vdW-DF2 predicts that LaCuCdAs2 (P3m1) (remark: doubtful: the gap is so narrow that the bands may be inverted) has a CBM effective mass of 0.07 m_0.
PET-OMat-S (machine-learned potential) gives monoclinic ordered PbMg0.5Cd0.5SnSe3 (C2) (-1.5% biaxial strain parallel to (010)) an E(ε) − E(0) of 3.130 meV per atom and a mean biaxial stress (tension positive) of -1.263 GPa.
DFT (PBEsol) gives tetragonal Ba2AgCd4Al3 (P-4m2) (using the Ba2AgIn4Al3 cell parameters) (remark: doubtful) an electronic DOS in a window of about ±0.2 eV centered on the Fermi energy of 0.652 states/eV per atom.
DFT (PBEsol) gives tetragonal NaAlSi (P4/nmm) (+2% biaxial strain parallel to (001)) a unit-cell edge length a of 4.186 angstrom, a unit-cell edge length c of 7.208 angstrom, a ρ_calc of 2.053 g/cm³, an average nearest-neighbour interatomic distance of 2.748 angstrom, a minimum first-shell distance around Na of 3.091 angstrom and a longest Na–X distance (X = first-shell neighbor) of 3.561 angstrom. As measured, unstrained NaAlSi (P4/nmm) has a = 4.135, c = 7.379 Å (diffraction).
SCAN+rVV10 predicts that AgCd2GaO4 (Ama2) has a reflectivity at 589 nm of 12.24 %, a real part of the complex refractive index at 589 nm of 1.968, an Im(ñ) at 589 nm of 0.401, a real part of the complex refractive index at 193 nm of 1.864 and an Im(ñ) at 193 nm of 0.664.
HLE16 gives monoclinic CuNbO3 (P2_1/c) (-1% biaxial strain parallel to (001)) a calculated Eg^dir of 0.950 eV. Measurements on unstrained CuNbO3 (C2/m) find a smallest direct gap of 2.09 eV (powder, diffuse reflectance).
hybrid DFT (HSE06) gives trigonal Zn3STe2 (P3m1) an E_form of -0.66 eV/atom.
BEEF-vdW gives orthorhombic MnCuSn (Pnma) a net magnetic moment μ of 1.15 μB per atom.
PET-OMat-S (machine-learned potential) predicts that NiSi2 (C2/m) has a mean atomic volume of 13.2 Å³ per atom. In the lab, NiSi2 (Fm-3m) shows a volume of 13.17 Å³/atom (diffraction).
DFT (PBEsol) gives monoclinic Zr3Ni2Si3Ge (Cm) a mean atomic volume of 15.3 Å³ per atom.
DFT (LDA) predicts that orthorhombic Pt2Ni3TiAl6 (Amm2) (under uniaxial strain of +2.25% in the [100] direction, other dimensions fixed) (remark: doubtful: the average over energy may be far from the value at the Fermi level itself, and can even change the other way) has an electronic DOS in a window of about ±0.4 eV centered on the Fermi energy of 0.480 states/eV per atom.
PET-OMat-S (machine-learned potential) predicts that CaPdP (P63/mmc) (-1% biaxial strain in the (10-10) plane) has an E(ε) − E(0) of 1.050 meV per atom and a mean biaxial stress (tension positive) of -0.869 GPa.
DFT (r2SCAN) gives TaNb2Co2Al7 (Cm) (-1.5% uniaxial strain along [010]) a calculated energy gap of 0.00 eV.
DFT (PBE) predicts that orthorhombic Sm3Co9Ga2Si4 (Cmmm) has an E_form of -0.50 eV/atom.
DFT (LDA) predicts that monoclinic Au4AgSn (C2/m) has an electronic DOS in a window of about ±0.2 eV centered on the Fermi energy of 0.248 states/eV per atom.
DFT (PBEsol) gives tetragonal CoPt2Ni9 (P4/mmm) (uniaxial strain ∥ [100]: -1.6%) a net magnetic moment μ of 0.67 μB per atom.
DFT (r2SCAN) predicts that Cu2GeTe3 (Imm2) (-0.5% uniaxial strain along [001]) has a longest Ge–X distance (X = first-shell neighbor) of 2.710 angstrom.
DFT (r2SCAN) predicts that trigonal Lu3PBi2 (P-3m1) has a unit-cell edge length a of 4.188 angstrom, a unit-cell edge length c of 10.51 angstrom, a ρ_calc of 10.13 g/cm³, an average nearest-neighbour interatomic distance of 2.945 angstrom, a minimum first-shell distance around P of 2.838 angstrom and a longest P–X distance (X = first-shell neighbor) of 2.838 angstrom.
mBEEF gives orthorhombic Ti2Ag3Al3 (Pmmm) (using the Ti2Zn3Al3 cell parameters) an electronic DOS in a window of about ±0.2 eV centered on the Fermi energy of 0.678 states/eV per atom.
EAM (force field) predicts that Au3Cu2 (R-3m) has a mean atomic volume of 15.2 Å³ per atom.
r2SCAN+D3(BJ) predicts that orthorhombic InB3N4 (Imm2) (remark: doubtful: the gap is so narrow that the bands may be inverted) has a CBM effective mass of 0.64 m_0.
DFT (r2SCAN) gives orthorhombic Ni2CuSn (Pmmn) an electronic DOS in a window of about ±0.2 eV centered on the Fermi energy of 0.508 states/eV per atom.
vdW-DF-C09 predicts that 2H-tungsten ditelluride (under uniaxial strain of +1.5% in the [11-20] direction, other dimensions fixed) has an E(ε) − E(0) of 2.893 meV per atom and an axial stress under uniaxial loading (tensile positive) of 2.163 GPa.
MACE-MPA-0 (machine-learned potential) predicts that orthorhombic Mg2La3LuO8 (Amm2) (remark: without LO-TO splitting) has a maximum zone-center phonon frequency (no LO-TO splitting) of 711 cm-1.